DFT results

formula, space group, system, method, remark, result, experiment
SnSi5, P3m1, -, PET-MAD-S 1.6 (machine-learned potential), -, volume 22.4 Å³ per atom, -
SnPb3S4, R-3m, P = 6 GPa, r²SCAN, -, change in volume -8.355 %, -
PtZn3, P4/mmm, -, HISS, -, volume 14.6 Å³ per atom, -
Ti2YN3, I4/mmm, P = 4.5 GPa, SevenNet-0 (machine-learned potential), without LO-TO splitting, highest zone-center phonon frequency 540 cm⁻¹, -
cubic cesium silver bismuth chloride, -, (001) in-plane biaxial strain of -1.6%, r2SCAN+D3(BJ)-ATM, -, "energy relative to the unstrained cell 2.982 meV/atom; mean in-plane stress, positive in tension -1.009 GPa", -
Rb2CdGeSe4, I-42m, -, GGA-PBEsol, -, bulk modulus 22 GPa, -
BiLaCs2Te4, P2/m, -, TPSSh, -, calculated band gap 2.05 eV, -
rock-salt CaO, Fm-3m, -, LDA, -, volume 13.0 Å³ per atom, "volume 13.92 Å³/atom (298 K, diffraction)"
moganite (silica), C2/c, "(010) biaxial strain, ε∥ = +1.5%, ε⊥ = 0", GGA-PBEsol, -, static dielectric constant 4.5, "unstrained SiO2 (amorphous, fused quartz): static permittivity 3.78 (at 1 kHz)"
GaAl2Zr6C3, C2/m, -, AM05, -, density of states within about 0.4 eV of the Fermi level 0.417 states/eV per atom, -
TlK2PO4, Imm2, -, GGA-PBEsol, -, formation energy -2.00 eV per atom, -
CdCu2GeTe2Se2, C2, -, BLYP+D3(BJ), -, calculated band gap 0.00 eV, -
RhNiCuSi, F-43m, -, LDA, -, density of states within about 0.2 eV of the Fermi level 0.540 states/eV per atom; mean Fermi velocity 4.524 10⁵ m/s, -
RuLa2Ge, Amm2, -, HISS, -, volume 25.5 Å³ per atom, -
CuGa3As2Se2, P-4m2, at 3 GPa, HSE, -, calculated smallest direct gap 1.151 eV, -
In2Ga2TeS3Se2, P1, -, GGA-PBEsol, -, formation energy -0.50 eV per atom, -
InCd2AuS4, I-42m, -, HISS, -, volume 24.4 Å³ per atom, -
1T-silicon ditelluride, -, -, LDA, -, mean Fermi velocity 5.754 10⁵ m/s, -
InAl2GaAs2PSb, Pm, -, r²SCAN, -, formation energy -0.41 eV per atom, -
AlZrSr2O6, Fm-3m, -, HISS, -, density of states within about 0.2 eV of the Fermi level 0.380 states/eV per atom, -
Be2Ge2BiSb3, C2, -, r²SCAN, -, density 5.882 g/cm³; mean distance to the nearest neighbour 2.507 Å; lattice constant a 13.29 Å; lattice constant b 5.905 Å; lattice constant c 5.926 Å; β of the conventional cell 116.4 °, -
InKO2, P6_3/mmc, -, WC, -, formation energy -1.65 eV per atom, -
MgAl2Se4, R-3m, -, PBEsol+D3, -, calculated smallest direct gap 1.133 eV, -
MgZn3SeTe3, R3m, -, LDA, -, hole mass (harmonic mean over directions) 0.226 m_e, -